Simulation summary

DFT-r2SCAN gives orthorhombic Mg2PbSeTe2 (Imm2, No. 44) (+2% [010] uniaxial strain) a calculated band gap of 1.56 eV.
DFT-r2SCAN gives hexagonal Ni2Sc2N3Cl3 (P-6m2, No. 187) a calculated band gap of 0.00 eV.
DFT-HSE06 gives trigonal H2CdO2 (P3m1, No. 156) a calculated band gap of 2.74 eV. In experiments on H2CdO2 (P-3m1), the band gap is 4.45 eV (nanostructure, 40 nm, optical absorption).
GW (G₀W₀@LDA) predicts that cubic perovskite NbKO3 (-2% isotropic strain within the (001) plane) has a calculated band gap of 2.67 eV.